Simulation summary

GeZr<sub>2</sub>O<sub>6</sub> (space group Cm) by SevenNet-l3i5 (machine-learned potential) -> atomic volume 13.0 Å3/atom
Au<sub>3</sub>SF<sub>2</sub> (space group Immm), under uniaxial strain of +1.6% in the [100] direction by HSE06+D3(BJ) -> theoretical E<sub>g</sub> 0.00 eV
Ga<sub>3</sub>Al<sub>2</sub>PAs<sub>4</sub> (space group R3m), under uniaxial strain of -2.4% in the [11-20] direction by r2SCAN -> lowest zone-center optical phonon frequency (negative if imaginary) 48.09 cm⁻¹
MgLaCuP<sub>2</sub> (space group P3m1), -2.4% isotropic strain within the (11-20) plane by r2SCANh+SOC -> theoretical E<sub>g</sub> 1.17 eV
LaHfNbO6 (space group P-31c), +0.5% biaxial strain in the (0001) plane by r2SCAN -> theoretical E<sub>g</sub> 4.26 eV
Zr<sub>4</sub>C<sub>2</sub>AsSe (space group P-6m2) by PET-MAD-S 1.6 (machine-learned potential) -> elastic tensor component C<sub>44</sub> 121.6 GPa, Poisson's ratio (Hill) 0.216, polycrystalline P-wave velocity 6.435 km s⁻¹, S-wave velocity of the polycrystalline material 3.872 km s⁻¹, Debye temperature from elastic wave velocities 501.3 K
In<sub>5</sub>Sn (space group C2) by PBEsol -> DOS near E<sub>F</sub> (about ±0.2 eV) 0.474 states/eV per atom, isotropically averaged Drude plasma energy 8.954 eV, product of resistivity and electron mean free path, averaged over directions 8.121 10⁻¹⁶ Ω m²
HfZrMo<sub>4</sub> (space group F-43m) by EV93 -> DOS near E<sub>F</sub> (about ±0.2 eV) 0.539 states/eV per atom
Cd<sub>4</sub>MgS<sub>5</sub> (space group I-4m2) by PBEsol -> total (electronic + ionic) dielectric constant 9.0
ScAsO3 (space group R3m) by TM -> effective mass of electrons 0.97 m_0
In<sub>2</sub>IClBr<sub>4</sub> (space group P1) by PET-OMat-S+D3(BJ) (machine-learned potential) -> enthalpy of formation -1.12 eV atom⁻¹
LuCr<sub>2</sub>Si<sub>2</sub> (space group I4/mmm) by PBEsol -> enthalpy of formation -0.48 eV atom⁻¹
CsInBr<sub>2</sub> (space group R-3m), +1.5% isotropic strain within the (0001) plane by mBEEF -> strain energy 0.892 meV/atom, average in-plane stress (σ<sub>xx</sub> + σ<sub>yy</sub>)/2 (tensile > 0) 0.253 GPa
Ga<sub>5</sub>P<sub>4</sub>Sb (space group I-4m2) by r2SCAN (remark: without LO-TO splitting) -> highest phonon wavenumber at q = 0 (without LO–TO splitting) 374 cm⁻¹
Ge<sub>6</sub>SiC (space group P3m1), -0.75% isotropic strain within the (0001) plane by PET-OMAD-S (machine-learned potential) -> lowest zone-center optical phonon frequency (negative if imaginary) 47.75 cm⁻¹
GeSn<sub>2</sub>Se<sub>2</sub>Te (space group P3m1) by optB86b-vdW (remark: doubtful) -> harmonic average of the effective mass of holes over crystal directions 0.272 m_0
MgZn3STe3 (space group R3m) by r2SCAN+D3(BJ)-ATM (remark: without LO-TO splitting) -> highest phonon wavenumber at q = 0 (without LO–TO splitting) 336 cm⁻¹
TiSe<sub>2</sub> (space group P6<sub>3</sub>mc), +0.8% isotropic strain within the (0001) plane by LDA -> theoretical E<sub>g</sub> 0.00 eV [measured: unstrained TiSe2 (1T, normal state (1x1x1), P-3m1): band gap = 0.08 eV (300 K, ARPES)]
Sc<sub>2</sub>In<sub>2</sub>AlN<sub>5</sub> (space group R-3m) by PET-OMAD-S (machine-learned potential) -> bulk modulus K 195 GPa
Pb<sub>2</sub>Se<sub>3</sub>S (space group Pm) by HSE06 -> atomic volume 30.9 Å3/atom
Ba<sub>3</sub>Sc<sub>2</sub>ZrS<sub>7</sub>O<sub>2</sub> (space group C2/m) by HSE06 -> DOS near E<sub>F</sub> (about ±0.4 eV) 0.282 states/eV per atom
Sn<sub>5</sub>Ge<sub>2</sub>Si<sub>3</sub> (space group Imm2) by BEEF-vdW -> DOS near E<sub>F</sub> (about ±0.2 eV) 0.130 states/eV per atom
HfZr3O8 (space group P2/m) by r2SCAN -> harmonic average of the effective mass of holes over crystal directions 1.972 m_0
Ti<sub>2</sub>CuIn (space group P4/mmm) by PBEsol -> mass density 7.097 g/cc, mean nearest-neighbour distance 2.779 Å, lattice parameter a 3.930 Å, c 4.152 Å, ⟨d<sub>NN</sub>⟩ (Cu site, 12-fold coordination) 2.832 Å